| Crystal | Space group | System | experiment | Method | Remark | Result |
|---|---|---|---|---|---|---|
| Lu₂GaAl₂N₅ (lutetium gallium aluminum nitride) | I-4m2 | - | - | revTPSS | - | computed direct band gap 1.700 eV |
| ordered Ba₀.₅Sr₀.₅Te | R3m | - | - | sX-LDA | - | computed direct band gap 2.514 eV |
| LiVOsSi (lithium vanadium osmium silicide) | F-43m | - | - | hybrid DFT (HSE06) | - | computed direct band gap 1.613 eV |
| Rb₄MgP₂ (rubidium magnesium phosphide) | R-3m | - | - | hybrid DFT (HSE06) | - | computed direct band gap 1.195 eV |
| Al8P4As3Sb | P3m1 | - | - | DFT (PBEsol) | - | computed direct band gap 0.469 eV |
| CaZnPH | R-3m | - | - | hybrid DFT (HSE06) | - | computed direct band gap 3.015 eV |
| cristobalite-type BAsO4 | I-4 | -2.4% biaxial strain in the (110) plane | - | hybrid DFT (HSE06) | - | computed direct band gap 7.284 eV; energy relative to the unstrained structure 6.527 meV/atom; ⟨σ_∥⟩ (tension positive) -3.388 GPa |
| Ga₃AlP₂Sb₂ | Cmm2 | uniaxially strained by +1.5% along [001] | - | MGGAC | - | computed direct band gap 1.181 eV |
| LiGaS2 | P-4m2 | on the lattice of LiInS2 | unstrained LiGaS2 (Pna21): band gap 3.93 eV (300 K, optical absorption) | DFT (PBEsol) | - | computed direct band gap 1.530 eV |
| In₂GaPSb₂ | I-4m2 | - | - | DFT (r2SCAN) | doubtful: the gap is so narrow that the bands may be crossed or inverted | computed direct band gap 0.023 eV |
| B₄PAsSb₂ | I-42m | +3% (001) biaxial strain, out-of-plane dimension fixed | - | r²SCAN+D3(BJ) | - | computed direct band gap 0.879 eV |
| Al₈NP₇ | P-4m2 | at 6 GPa | - | DFT (r2SCAN) | - | computed direct band gap 1.230 eV |
| NaSnBr₃ (sodium tin bromide) | Cmc2₁ | +1.5% equibiaxial strain in (010) | - | GLLB-SC | - | computed direct band gap 3.900 eV |
| ZnGa₆SnN₈ (zinc gallium tin nitride) | P-42m | fixed ZnAl₆SnN₈ cell | - | hybrid DFT (HSE06) | - | computed direct band gap 2.471 eV |
| CoSb2-type IrN₂ | - | - | - | MN15-L | - | computed direct band gap 1.152 eV |
| rhombohedral InSe | - | -1% equibiaxial strain in (0001) | unstrained InSe (rhombohedral, R3m): smallest direct gap 1.35 eV | HSEsol | - | computed direct band gap 1.232 eV |